First-principles data

(010)-oriented TaNb surface (Cmme, #67), 7.0 Å film
functional: AM05
E_vac − EF: 4.32 eV

rutile zinc difluoride, neutral F_i center, 24-atom cell
functional: r2SCAN
maximum host-atom displacement: 0.914 Å

Li3Pb (Fm-3m, #225)
functional: r2SCAN
electronic density of states near the Fermi level (within about 0.4 eV): 0.296 states/eV per atom

scandium(III) oxide (Sc2O3) (P-3m1, #164), N_O center (4-fold site), 1 in 18
functional: PBEsol
a: 3.366 Å
unit-cell edge length c: 5.583 Å
⟨dNN⟩ (dopant site, 4-fold coordination): 2.141 Å
change in cell volume per atom: 0.821 %

Ga2O3, (100) film, about 12 Å thick, with In for the outermost Ga
functional: RPBE
calculated min. direct gap: 2.227 eV

In2GaAlAs2P2 (P1), Sn substituting for In (site 1 of 4), 1 in 8
functional: PBE
remark: doubtful: it includes the strain energy of another functional's geometry
substitution energy: 0.91 eV

fluorite-type LaH2 (Fm-3m), (111) surface, 9.7 Å film
functional: PBEsol
film thickness (nucleus to nucleus): 8.002 Å
shortest interatomic distance: 2.314 Å

HgAl2Se4 (C2, #5)
functional: PET-OMAD-S (machine-learned potential)
cell volume per atom: 25.3 Å^3/atom
experiment: HgAl2Se4 (I-4): volume = 24.99 Å³/atom (diffraction)

antifluorite dipotassium sulfide
functional: HSE06@PBE
calculated bandgap energy: 3.29 eV

(100)-oriented t-zirconium oxide surface, 9.0 Å film
functional: PBE
VBM depth below vacuum: 5.24 eV

LiGaSe2 (I-42d)
functional: MACE-MPA-0 (machine-learned potential)
cell volume per atom: 24.2 Å^3/atom
experiment: LiGaSe2 (Pna21): volume = 22.98 Å³/atom (diffraction)

HfSnO4 (Cmmm, #65)
functional: PBE0@PBE
calculated largest energy gap near the Fermi level: 4.652 eV
calculated energy of the lowest unoccupied state relative to the highest occupied state: 4.652 eV